First-principles data

## trigonal BeCd3S2Se2 (space group P3m1)
PET-OMAD-S (machine-learned potential) results
bulk modulus: 59 GPa

## hexagonal WC (space group P-6m2)
MACE-MPA-0 (machine-learned potential) results
bulk modulus: 496 GPa
experiment: bulk modulus = 411.8 GPa (powder, synchrotron XRD in a diamond anvil cell to 50 GPa)

## rhombohedral CsRbClI (space group R3m)
DFT-PBE results
bulk modulus: 10 GPa

## fcc Cu
DFT-PBEsol results
bulk modulus: 165 GPa
experiment: bulk modulus = 140 GPa (cold-drawn)

## Sn2GeSeTe2 (space group P-3m1)
DFT-PBE results
bulk modulus: 45 GPa

## BiSbTe3 (space group R3m)
DFT (LDA) results
bulk modulus: 42 GPa

## orthorhombic Ni6GeSi5 (space group Pmm2)
PET-OMat-S (machine-learned potential) results
remark: doubtful: it relaxed to a cell whose proportions differ from the given one's by over 8%
bulk modulus: 168 GPa

## rhombohedral ScGaN2 (space group R-3m), in the InGaN2 lattice
MACE-MPA-0 (machine-learned potential) results
bulk modulus: 134 GPa

## orthorhombic TiTaW (space group Imma)
DFT-PBEsol results
bulk modulus: 211 GPa

## hexagonal Na2Be3S4 (space group P-6m2)
DFT-PBE results
remark: doubtful
bulk modulus: 39 GPa

## anatase HfO2 (space group I41/amd)
PET-MAD-S 1.6 (machine-learned potential) results
bulk modulus: 183 GPa
experiment: HfO2 (PbCl2 type, Pnma): bulk modulus = 340 GPa

## Mn2SeTe (space group P3m1)
DFT-PBEsol results
remark: not the ground state
bulk modulus: 50 GPa

## rock-salt TiC (space group Fm-3m)
AM05 results
bulk modulus: 270 GPa
experiment: bulk modulus = 240.1 GPa

## tetragonal NbFeCo3Cu3 (space group P-4m2)
MACE-MPA-0 (machine-learned potential) results
bulk modulus: 175 GPa

## rhombohedral MgHgS2 (space group R3m)
PET-MAD-S 1.6 (machine-learned potential) results
bulk modulus: 56 GPa

## trigonal In4TeSe2S (space group P3m1)
PBE+D3(BJ) results
bulk modulus: 27 GPa

## rhombohedral HfTi6C7 (space group R-3m)
GFN1-xTB (tight binding) results
bulk modulus: 250 GPa

## tetragonal BAlP2 (space group P-4m2)
rVV10 results
bulk modulus: 108 GPa

## face-centered cubic Ru
MACE-MPA-0 (machine-learned potential) results
bulk modulus: 322 GPa
experiment: Ru (P63/mmc): bulk modulus = 320.8 GPa (300 K)

## trigonal Ga3As2Sb (space group P3m1)
DFT-PBEsol results
bulk modulus: 62 GPa

## cubic RuCoNiAl (space group F-43m)
PET-OMat-S (machine-learned potential) results
bulk modulus: 188 GPa

## alpha-W
DFT-r2SCAN results
bulk modulus: 332 GPa
experiment: bulk modulus = 308 GPa (bcc, earlier compression experiment)

## ScInSi2O7 (space group C2)
DFT-PBE results
bulk modulus: 154 GPa

## trigonal Zr3Ta3Al2C4 (space group P3m1)
MACE-MPA-0 (machine-learned potential) results
bulk modulus: 192 GPa